Simulation summary

According to GGA-PBE, Pt2SSe2Te (space group Pm) has an electronic DOS in a window of about ±0.2 eV centered on the Fermi energy of 0.258 states/eV per atom.
At the GGA-PBEsol level, GaVCGe (space group R3m) shows a net magnetization of 0.08 Bohr magnetons per atom.
According to GGA-PBEsol, Ga6P4SbAs (space group Pm) has a harmonic mean of the directional hole effective masses of 0.156 m0.
At the rev-vdW-DF2 level, Ga2NCl (space group P-6m2) (P = 8 GPa) shows a volume per atom of 16.7 Å³ per atom.
At the GLLB-SC level, rock-salt ZnO (ε_biax = +1.6% in the (001) plane) shows a calculated band gap of 2.05 eV. When unstrained ZnO (P63mc) is measured, the band gap is 3.37 eV (300 K).
At the LDA level, 2H-InAs shows a volume per atom of 27.6 Å³ per atom. In experiments on InAs (F-43m), the volume is 27.79 Å³/atom (diffraction).
According to GGA-PBEsol, ordered Mg0.25Zn0.75S (space group Pm) (+1.2% axial strain in the [010] direction) has a maximum distance from S to its first-shell neighbors of 2.443 Å and a mean ε_trans of -0.367 %.
According to r²SCAN, intermetallic WRe7 (space group Pmmm) has an electronic DOS in a window of about ±0.2 eV centered on the Fermi energy of 0.736 states/eV per atom.
According to PET-OMAD-S (machine-learned potential), intermetallic Li2Pb5 (space group P4/mbm) has an enthalpy of formation of -0.12 eV per atom.
At the GGA-PBEsol level, CrW2NbC4 (chromium tungsten niobium carbide) (space group Pmm2) shows a volume per atom of 10.1 Å³ per atom.
According to GGA-PBEsol, a two-dimensional crystal of Sr2CoO2I2 has an electronic DOS in a window of about ±0.2 eV centered on the Fermi energy of 0.799 states/eV per atom, a spin polarization near E_F of -89.73 % and a max. atomic spin moment m_s of 2.010 μB.
At the GGA-PBEsol level, HfN (hafnium nitride) (space group F-43m) (ε_biax = +1% in the (110) plane) shows a density ρ of 10.89 g cm⁻³, a mean NN distance of 2.117 Å, a shortest center-to-vertex distance in the N coordination polyhedron of 2.117 Å, a maximum distance from N to its first-shell neighbors of 2.124 Å and a (110) out-of-plane strain of -0.864 %. In the lab, unstrained HfN (cubic, Fm-3m) shows a density of 13.84 g/cm³ (theoretical).
According to r²SCAN, ordered Ge0.25Si0.75 (space group Cm) (ε_biax = -3% in the (001) plane) has a calculated band gap of 0.34 eV.
At the GGA-PBEsol level, NbWO4 (niobium tungsten oxide) (space group Cmmm) shows an electronic DOS in a window of about ±0.2 eV centered on the Fermi energy of 0.488 states/eV per atom.
At the EAM (force field) level, intermetallic PtAu (space group P-6m2) shows a stiffness matrix element C44 of 33.26 GPa and a ν (Hill average) of 0.388.
According to GGA-PBE, intermetallic NiAuIn2 (space group P2/m) (ε_biax = +1.5% in the (100) plane) has an electronic DOS in a window of about ±0.4 eV centered on the Fermi energy of 0.385 states/eV per atom and a mean biaxial stress (tension positive) of 1.710 GPa.
According to LDA, Zr2Fe3Ge (zirconium iron germanide) (space group P63/mmc) (ε_biax = -3.6% in the (0001) plane) has a (0001) out-of-plane strain of 3.259 %.
According to GGA-PBE, β-quartz GeO2 (space group P6222) (at 4 GPa) has a m_e* of 0.40 m0.
At the GGA-PBEsol level, marcasite-type OsAs2 (ε_biax = +1% in the (010) plane) shows a harmonic mean of the directional hole effective masses of 1.164 m0, a strain energy per atom of 4.155 meV per atom and a mean biaxial stress (tension positive) of 3.904 GPa.
At the PET-OMAD-S (machine-learned potential) level, ordered NbMoSe2.5S0.5 (space group Pm) (ε_biax = +0.8% in the (001) plane) shows a volume per atom of 18.6 Å³ per atom.
At the PET-OMAD-S (machine-learned potential) level, ordered Mg0.4Cd0.2Zn0.4O (space group R3m) shows a volume per atom of 12.6 Å³ per atom.
According to GGA-PBE, NbSi3C4 (space group P3m1) has an electronic DOS in a window of about ±0.2 eV centered on the Fermi energy of 0.409 states/eV per atom.
At the GGA-PBE level, layered hexagonal AlN (-2.4% axial strain in the [0001] direction) shows a mean ε_trans of 0.638 %.
According to AM05, cubic SrSnO3 (space group Pm-3m) has a volume per atom of 13.7 Å³ per atom. As measured, SrSnO3 (Pnma) has a volume of 13.13 Å³/atom (diffraction).